[HSE06 hybrid DFT] copper tin phosphide (Cu2SnP2) (space group P-3m1), (11-20) face, 7.6 Å thick film: work function = 4.7 eV
[r2SCAN+SOC] hafnium indium telluride (Hf2InTe4) (space group P2/m), neutral Te vacancy (5-fold site), 28-atom supercell: density of states within about 0.4 eV of the Fermi level = 0.411 states/eV per atom
[HSE06 hybrid DFT] CoPd2 (space group C2/m), (001) surface, 5.9 Å film: calculated band gap = 0.0 eV
[DFT (PBEsol)] Na3HClF (space group C2/m) (remark: doubtful): hole mass (harmonic mean over directions) = 2.228 m_e
[DFT (PBEsol)] cesium lithium molybdenum oxide (CsLiMoO4) (space group P63) (remark: doubtful): mean electron mass = 5.59 electron masses
[vdW-DF-C09] KPb2C2O6F (space group P63/mmc), ultrathin sheet, number of layers: 2: mean electron mass = 0.94 electron masses
[DFT-LDA] AgBi2Se3Cl (space group P21/m), (010) surface, 4.1 Å film (remark: doubtful: it includes the strain energy of another functional's geometry): surface energy = 0.4 J/m²
[r2SCAN meta-GGA] intermetallic CoCu8 (space group I4/mmm): net moment = 0.2 μB per atom
[DFT (PBEsol)] aluminum niobium oxide (AlNbO4) (space group I41md), substitutional Cd impurity at the Al site, sublattice concentration 1/6: substitution energy = 6.9 eV
[vdW-DF] cobalt aluminum boride (Co4AlB) (space group I422): net moment = 0.7 μB per atom
[DFT (PBEsol)] intermetallic NpAl4 (space group C2/c), substitutional Ni impurity at the Al site (12-fold site), sublattice concentration 1/24 (remark: not the ground state): lattice constant a = 7.457 Å, lattice constant b = 13.62 Å, lattice constant c = 4.398 Å, mean distance from the doped site to its 12 nearest neighbours = 2.945 Å, change in volume per atom = -1.125 %
[DFT (PBEsol)] nickel tungsten oxide (NiWO4) (space group P21/c): volume = 11 Å³ per atom [expt.: NiWO4 (P2/c): volume = 10.65 Å³/atom (diffraction)]